PdNi₃Si₄ (Amm2, no. 38), +2% biaxial strain parallel to (100) by DFT (r2SCAN) => density of states within about 0.2 eV of the Fermi level 0.273 states/eV per atom, energy relative to the unstrained cell 5.364 meV/atom, mean in-plane stress, positive in tension 3.383 GPa
Hf₂VW (Fm3̄m, no. 225), lattice parameters set to Nb₂VW values by hybrid DFT (HSE06) => magnetic moment 0.77 μB per atom
wolframite InTaO₄ (P2/c, no. 13), +1% biaxial strain parallel to (001) by hybrid DFT (HSE06) (remark: without LO-TO splitting) => highest zone-center phonon 819 cm⁻¹; vs experimental value: unstrained InTaO4 (P2/c): highest zone-centre phonon = 829 cm⁻¹ (powder, Raman scattering)
MgSiO₃ (R32, no. 155), P = 6 GPa by DFT (PBEsol) => lowest optical phonon at the zone centre (negative if imaginary) 231.4 cm⁻¹, mean lattice thermal conductivity at 300 K 21.35 W/(m K), lattice thermal conductivity across the c axis at 300 K 19.14 W/(m K), lattice thermal conductivity along the c axis at 300 K 25.78 W/(m K), mean lattice thermal conductivity at 300 K with a single isotope of each element 21.63 W/(m K); vs experimental value: MgSiO3 (enstatite, Pbca) at ambient pressure: thermal conductivity = 4.47 W/(m K) (293 K), thermal conductivity = 4.34 W/(m K) (293 K)